With HSE06+D3(BJ), we obtain for tetragonal Ca2CrO3Cl (P4/nmm) a calculated band gap of 3.76 eV.
With GGA-PBEsol, we obtain for orthorhombic PdPt (Cmmm) a volume of 14.9 Å³ per atom.
With HSE, we obtain for YB12 (Fm-3m) (remark: doubtful: it includes the strain energy of another functional's geometry) a formation energy of -0.25 eV per atom.
With HSE, we obtain for tetragonal Al2Co5Ni (I4/mmm) (remark: doubtful) a formation energy of -0.37 eV per atom.
Calculations on Na5H4F (R-3m) (+1% biaxial strain in the (0001) plane, other dimensions held) with HSE yield a calculated band gap of 4.73 eV.
With DFT-LDA, we obtain for rhombohedral CoAg (R-3m) (AFM, alternating (0001) planes) a density of states within about 0.4 eV of the Fermi level of 1.310 states/eV per atom and a largest spin moment on one atom of 1.648 μB.
With GGA-PBEsol, we obtain for tetragonal Hf3Au5 (P4/mmm) a density of states within about 0.2 eV of the Fermi level of 0.536 states/eV per atom.
Calculations on rhombohedral TaB3 (R-3m) with PET-OMat-S (machine-learned potential) yield a shear modulus (Hill average) of 132.5 GPa, a Young's modulus (Hill average) of 341.0 GPa, an elastic constant C11 of 484.4 GPa, an elastic constant C12 of 110.5 GPa, an elastic constant C13 of 169.3 GPa and an elastic constant C33 of 551.5 GPa.
With GGA-PBEsol, we obtain for rhombohedral MgCr2TaO6 (R3) a volume of 10.1 Å³ per atom.
Calculations on monoclinic La4AgZn2Al (C2/m) (ordered, space group C2/m) with PET-OMAD-S (machine-learned potential) (remark: doubtful: it relaxed to a cell whose proportions differ from the given one's by over 8%) yield a highest zone-centre vibration of the computed cell of 219.4 cm⁻¹ and an energy relative to the R-3m order of -6.748 meV/atom.
Calculations on MoRh2Ga (I4/mmm) with PBEsol+DMFT yield a calculated band gap of 0.00 eV.
Calculations on tetragonal La3AuN3 (P4/mmm) (uniaxial strain ∥ [100]: +2.25%) with r²SCAN yield a volume of 18.7 Å³ per atom.
Calculations on tetragonal CdCuTiSe4 (I-4) with SG4 yield a density of states within about 0.2 eV of the Fermi level of 0.637 states/eV per atom.
With RS-DDH, we obtain for monoclinic SOBr2 (P2_1/m) a calculated smallest direct gap of 4.239 eV.
Calculations on tetragonal ScFeO3 (P4mm) with HSE yield an onset of strong absorption (10 per μm) of 4.523 eV, a reflectance at 589 nm of 13.29 %, a refractive index at 589 nm of 2.147, an extinction coefficient at 589 nm of 0.000, a refractive index at 193 nm of 2.706 and an extinction coefficient at 193 nm of 0.949.
With vdW-DF-cx, we obtain for cubic Ti6IrBi (Pm-3) (at a pressure of 3 GPa) a density of states within about 0.2 eV of the Fermi level of 1.117 states/eV per atom.
Calculations on fluorite-type PtSn2 (+1.5% (111) biaxial strain) with HISS+SOC yield a calculated band gap of 0.00 eV.
With WC, we obtain for trigonal Sn4Pb (P-3m1) a calculated band gap of 0.00 eV.
Calculations on SrN6 (P21/m) with GGA-PBEsol yield a mean distance from the Sr site to its 9 nearest neighbours of 2.748 Å.
Calculations on gamma-Ti3O5 (C2/c) (-1.2% uniaxial strain along [100]) with PBEsol+DMFT yield a calculated band gap of 0.00 eV. Experimentally, unstrained Ti3O5 (C2/m) has a band gap of 0.3 eV (single crystal, 295 K, onset of optical conductivity from polarized reflectivity).
With BLYP, we obtain for tetragonal Ba2FeTaO6 (P4/mmm) (remark: not the ground state) a magnetic moment of 0.42 μB per atom.
With PET-OMat-S (machine-learned potential), we obtain for tetragonal Sc5Sb4Te (I4/m) a bulk modulus of 65 GPa.
With GGA-PBEsol, we obtain for tetragonal Ba2Hg2AsSbF2 (P4mm) a density of 7.986 g/cm³, a mean distance to the nearest neighbour of 2.741 Å, a lattice constant a of 4.532 Å and a mean distance from the Hg site to its 8 nearest neighbours of 3.034 Å.
With r2SCAN-L, we obtain for In3AlN2As2 (Pmm2) a density of states within about 0.2 eV of the Fermi level of 0.164 states/eV per atom.
Calculations on orthorhombic PdNiCuIn (Pmmm) with DFT-LDA yield a lowest optical phonon at the zone centre (negative if imaginary) of 111.5 cm⁻¹.
With r²SCAN, we obtain for rhombohedral Ca2PbBiO6 (R3) (-1.5% (10-10) biaxial strain) a density of states within about 0.2 eV of the Fermi level of 0.189 states/eV per atom, an energy relative to the unstrained cell of 3.926 meV/atom and a mean in-plane stress, positive in tension of -2.639 GPa.
Calculations on orthorhombic TiHf2VO8 (C222) (+1% (100) biaxial strain) with HSE12 yield a magnetic moment of 0.08 μB per atom.
With PET-OMat-S (machine-learned potential), we obtain for orthorhombic CuCoPtPd (Pmmm) (remark: without LO-TO splitting) a highest zone-center phonon of 220 cm⁻¹.
Calculations on hexagonal CaHgPH (P6_3mc) with WC yield a hole mass (harmonic mean over directions) of 0.373 m_e.
Calculations on rhombohedral ordered In2.5Al0.5N2P (R3) with PET-OMAD-S (machine-learned potential) yield a volume of 17.5 Å³ per atom.
Calculations on trigonal Sn7Si2C3 (P3m1) with PET-OMAD-S (machine-learned potential) (remark: without LO-TO splitting) yield a highest zone-center phonon of 647 cm⁻¹.
Calculations on tetragonal TaRu (biaxially strained by +1% in the (100) plane, cell otherwise fixed) with MACE-MPA-0 (machine-learned potential) yield an energy relative to the unstrained cell of 4.696 meV/atom and a mean in-plane stress, positive in tension of 4.631 GPa.